Compound; Symmetry; Method; Incompressibility [GPa]; measured
Ni2Re7Ti9; Cmmm; r2SCAN meta-GGA; 222; -
Sc5W2AlB8C2; P-6m2; r²SCAN+rVV10; 206; -
Al3Mo; Immm; r2SCAN meta-GGA; 148; -
AlRe6Si5Zr6; P-62c; r2SCAN meta-GGA; 213; -
Co20Al3B6; Fm-3m; r2SCAN meta-GGA; 219; -
CuGaO4Zn2; Pmn21; DFT (PBEsol); 125; -
CuNaS; P63/mmc; r2SCAN meta-GGA; 52; -
Ir2Si2Y; P4/nmm; r2SCAN meta-GGA; 194; -
Ti3N2; Immm; r²SCAN+rVV10; 219; -
B6V5; Pmma; r2SCAN meta-GGA; 290; -
dizinc stannate (Zn2SnO4); P4122; r2SCAN meta-GGA; 165; Zn2SnO4 (inverse cubic spinel, Fd-3m): bulk modulus = 150 GPa (300 K, high-pressure synchrotron powder XRD)
CoMn3Ni2; P4/mmm; r2SCAN meta-GGA; 175; -
DyIr3Si2; Imma; r2SCAN meta-GGA; 219; -
sphalerite (zinc(II) sulfide); -; r2SCAN meta-GGA; 79; bulk modulus = 75 GPa (zincblende)
tellurium(VI) oxide (TeO3); P-31c; r²SCAN+rVV10; 148; -
Cu2Hf2OTh2; I4/mmm; r2SCAN meta-GGA; 100; -
fcc lanthanum metal; Fm-3m; r2SCAN meta-GGA; 22; bulk modulus = 23.1 GPa (fcc)
Zr4W2GaB10; P-6m2; r2SCAN meta-GGA; 242; -
CoSiTa; Pnma; r2SCAN meta-GGA; 253; -
Ti3Ge; Pm-3m; r2SCAN meta-GGA; 132; -
MnSc3N4; Pm-3m; r2SCAN meta-GGA; 206; -
W4Cr; I4/mmm; r2SCAN meta-GGA; 309; -
Sc6ON2; P-3m1; r2SCAN meta-GGA; 102; -
Al3HfYZr7; Cmmm; r2SCAN meta-GGA; 93; -